{"formula": "tetragonal Mo5Si3", "sg": "I4/mcm", "observed": "volume = 14.17 Å³/atom (diffraction)", "xc": "r2SCAN meta-GGA", "atomic volume [Å^3/atom]": 14.2}
{"formula": "Ag2CdGeO4", "sg": "Pmn21", "xc": "r2SCAN meta-GGA", "atomic volume [Å^3/atom]": 14.8}
{"formula": "monoclinic Bi3Sb2Te2", "sg": "C2/m", "xc": "r²SCAN+rVV10", "atomic volume [Å^3/atom]": 33.7}
{"formula": "Hf2CS MAX phase", "sg": "P63/mmc", "xc": "r2SCAN meta-GGA", "atomic volume [Å^3/atom]": 14.8}
{"formula": "BaCuTe2", "sg": "P4/nmm", "xc": "r2SCAN meta-GGA", "atomic volume [Å^3/atom]": 31.1}
{"formula": "cubic AgNbO3", "observed": "AgNbO3 (Pbcm): volume = 12.15 Å³/atom (292 K, diffraction)", "xc": "r2SCAN meta-GGA", "atomic volume [Å^3/atom]": 12.4}
{"formula": "HfSiO4", "sg": "Cmmm", "observed": "HfSiO4 (I41/amd): volume = 10.73 Å³/atom (diffraction)", "xc": "r2SCAN meta-GGA", "atomic volume [Å^3/atom]": 10.1}
{"formula": "monoclinic Ba2H10Mg3", "sg": "C2/m", "xc": "r²SCAN+rVV10", "atomic volume [Å^3/atom]": 12.5}
{"formula": "AlNdO3 perovskite", "sg": "R-3c", "observed": "volume = 10.69 Å³/atom (diffraction)", "xc": "r2SCAN meta-GGA", "atomic volume [Å^3/atom]": 10.6}
{"formula": "orthorhombic I2In", "sg": "Pnna", "observed": "volume = 42.98 Å³/atom (diffraction)", "xc": "HSE06+D3", "atomic volume [Å^3/atom]": 40.5}
{"formula": "tetragonal BCuErRh2", "sg": "P4/mmm", "xc": "r2SCAN meta-GGA", "atomic volume [Å^3/atom]": 14.1}
{"formula": "CuAlTe2", "sg": "I-42d", "xc": "r2SCAN meta-GGA", "atomic volume [Å^3/atom]": 27.4}
{"formula": "trigonal Ag2AlInO4", "sg": "P-3m1", "xc": "r2SCAN meta-GGA", "atomic volume [Å^3/atom]": 12.8}
{"formula": "Sr4Zr3TiO12", "sg": "P-1", "xc": "HSE06 hybrid DFT", "atomic volume [Å^3/atom]": 13.3}
{"formula": "triclinic I2S2V", "sg": "P-1", "xc": "r²SCAN+rVV10", "atomic volume [Å^3/atom]": 27.6}
{"formula": "monoclinic Cd2MgTe3", "sg": "Cc", "xc": "r2SCAN meta-GGA", "atomic volume [Å^3/atom]": 34.7}